Computed values

[SCAN] anti-CdI2-type Ta2C, at 5 GPa: calculated band gap = 0.00 eV; vs observed: Ta2C (P-3m1) at ambient pressure: band gap 0 eV (a metal, no gap)
[PBE+U] GaCrCa2O5 [Ima2, No. 46]: volume = 12.5 Å³/atom
[DFT-PBE] nitratine (NaNO3): static permittivity = 5.6; vs observed: static permittivity 6.85 (292 K, at 200 kHz)
[DFT-PBE] rock-salt HfN [Fm-3m, No. 225], at 5 GPa: density of states within about 0.2 eV of the Fermi level = 0.307 states/eV per atom, mean Fermi velocity = 10.76 10⁵ m/s
[DFT-PBE] NbTiO4 [P-4m2, No. 115], constrained to the TiGeO4 lattice: net moment = 0.17 μB/atom
[DFT (LDA)] AgAl [P-6m2], -0.8% biaxial strain in the (0001) plane: strain normal to the (0001) plane = 0.657 %
[SevenNet-0 (machine-learned potential)] Al2BiLuO6 [R32, No. 155]: volume = 10.5 Å³/atom
[PET-OMAD-S (machine-learned potential)] GaScY2N4 [P4mm, No. 99]: lowest optical phonon at the zone centre (negative if imaginary) = -214.1 cm⁻¹
[GLLB-SC] TiGeN2O [Cc] (remark: doubtful): mean electron mass = 2.31 m_e
[GW (G0W0@PBE)] Al2B2N3As [Pmm2]: calculated band gap = 1.75 eV
[SevenNet-0 (machine-learned potential)] SnZrSr2S6 [P-3m1, No. 164]: energy of formation = -1.30 eV/atom
[DFT-PBEsol] GaAlHgS4 [P2, No. 3]: mean electron mass = 0.22 m_e
[hybrid DFT (HSE06)] alpha-GeTe, -2.4% biaxial (10-10) strain at constant perpendicular cell length (remark: doubtful: the step to a band edge, which was taken from another method's bands, may not hold here): calculated smallest direct gap = 0.390 eV
[PBE+D3(BJ)] MoMnP2Br2 [P-6m2], on the lattice of MoReP2Br2: density of states within about 0.2 eV of the Fermi level = 0.871 states/eV per atom, largest spin moment on one atom = 0.448 μB
[DFT (LDA)] CaMgFeH6 [F-43m]: shear modulus (Hill average) = 54.75 GPa, Young's modulus (Hill average) = 132.8 GPa, elastic constant C11 = 162.9 GPa, elastic constant C12 = 34.37 GPa, elastic constant C44 = 49.18 GPa
[DFT (r2SCAN)] NiPd2PtSi4 [Pm, No. 6], -1.5% (001) biaxial strain: density of states within about 0.2 eV of the Fermi level = 0.294 states/eV per atom
[HSE06@PBE] SnGeO2 [P4/nmm], +1.5% biaxial strain in the (001) plane: calculated band gap = 1.73 eV
[SevenNet-l3i5 (machine-learned potential)] Zr2PtCu [P4/mmm]: volume = 18.2 Å³/atom
[MACE-MPA-0 (machine-learned potential)] NaLiVO2 [Cm], +0.75% uniaxial strain along [010]: energy relative to the unstrained cell = 0.251 meV/atom, uniaxial stress, positive in tension = 0.813 GPa
[SevenNet-l3i5 (machine-learned potential)] YSi2NbO8 [I-4, No. 82]: lowest optical phonon at the zone centre (negative if imaginary) = 157.4 cm⁻¹
[HSE03] Zr2TiHfO8 [I-42m, No. 121]: calculated band gap = 4.82 eV
[PET-MAD-S 1.6 (machine-learned potential)] AuInP2 [P-4m2, No. 115] (remark: doubtful: it relaxed to a cell whose proportions differ from the given one's by over 8%): lowest optical phonon at the zone centre (negative if imaginary) = 66.89 cm⁻¹
[MS2] antiperovskite TlTi3C: density of states within about 0.2 eV of the Fermi level = 0.753 states/eV per atom
[r2SCAN+D3(BJ)] ReTaW2S8 [P-6m2, No. 187], under uniaxial strain of -1% in the [11-20] direction: density of states within about 0.4 eV of the Fermi level = 0.313 states/eV per atom, spin polarisation near the Fermi level = 21.38 %, largest spin moment on one atom = 0.473 μB, energy relative to the unstrained cell = 0.852 meV/atom, uniaxial stress, positive in tension = -1.482 GPa
[DFT (r2SCAN)] PbLiBr3 [Pm-3m, No. 221]: mean electron mass = 0.22 m_e
[DFT-PBE] SnCd3Pt3Sb [Pm, No. 6], +1% (100) biaxial strain: longest distance from Sn to its first shell of neighbours = 2.803 Å, strain normal to the (100) plane = -1.206 %
[DFT (r2SCAN)] MnTe [Fm-3m, No. 225] (remark: not the ground state): net moment = 2.50 μB/atom
[DFT (r2SCAN)] Cd2HgS3 [Imm2]: calculated band gap = 0.91 eV
[DFT (r2SCAN)] W2ThLaB8 [Amm2, No. 38]: density of states within about 0.4 eV of the Fermi level = 0.236 states/eV per atom
[GFN1-xTB (tight binding)] BN [Fmm2, No. 42], +1.5% (010) biaxial strain: volume = 9.5 Å³/atom; vs observed: unstrained BN (F-43m): volume 5.91 Å³/atom (diffraction)
[DFT-PBE] WS2, 2D sheet: electron affinity = 3.91 eV
[DFT-PBE] AlGaIn2N4 [Cm, No. 8], under uniaxial strain of -1% in the [100] direction: calculated band gap = 0.79 eV